formula  symmetry  case  expt.  theory  average volume per atom [A^3/atom]
RuPS  P21/c  -  -  DFT (PBE)  15.2
NaVO3  P21/m  no spin  NaVO3 (Cc): volume = 13.74 Å³/atom (diffraction)  r2SCAN meta-GGA  14.4
BaTiF6  R-3m  -  -  r2SCAN+rVV10  14.0
As3KMg2Mn2  P4mm, No. 99  -  -  r2SCAN meta-GGA  23.8